- PdSc2Te2 in I4/mmm: r²SCAN+rVV10 ΔH_f -1.03 eV per atom
- tetragonal Ni₅Ge₂Si in I4/mmm: DFT (r2SCAN) ΔH_f -0.11 eV per atom
- monoclinic CsV₂Sb₂ (cesium vanadium antimonide) in C2/m: DFT (r2SCAN) ΔH_f -0.32 eV per atom
- triclinic CdPd₇BrF₁₅ in P1: r²SCAN0 ΔH_f -1.67 eV per atom
- monoclinic In₂TeSe₄ in C2/m: r²SCAN+rVV10 ΔH_f -0.47 eV per atom
- zinc-blende magnesium telluride: DFT (r2SCAN) ΔH_f -1.06 eV per atom; vs experiment: MgTe (P63mc): formation enthalpy = -208 kJ/mol (powder, tabulated experimental enthalpy)
- trigonal Al₄Mo₂O₉ (aluminum molybdenum oxide) in P3̄c1: r²SCAN+U ΔH_f -2.85 eV per atom
- Th8Co5Si9 in Amm2: DFT (r2SCAN) ΔH_f -0.63 eV per atom
- triclinic NiMnFeSb₂(PO₄)₆ in P1: r²SCAN+U ΔH_f -2.13 eV per atom
- tetragonal BaIr₂Al₂ intermetallic in P4/nmm: r²SCAN+rVV10 ΔH_f -0.73 eV per atom
- triclinic Tl₂₃Cu₈RuBr₄₈ (thallium copper ruthenium bromide) in P1̄: r²SCAN+U+rVV10 ΔH_f -0.71 eV per atom
- tetragonal Nb₂ReRuAu₂ intermetallic in P4mm: DFT (r2SCAN) ΔH_f -0.15 eV per atom